cubic diamond (C) by PBE → volume 5.7 Å³ per atom [measured: volume = 5.67 Å³/atom (diffraction)]
3C-SiC [F-43m], at 5 GPa by Tersoff (force field) → volume 10.1 Å³ per atom [measured: SiC (F-43m) at ambient pressure: volume = 10.35 Å³/atom (diffraction)]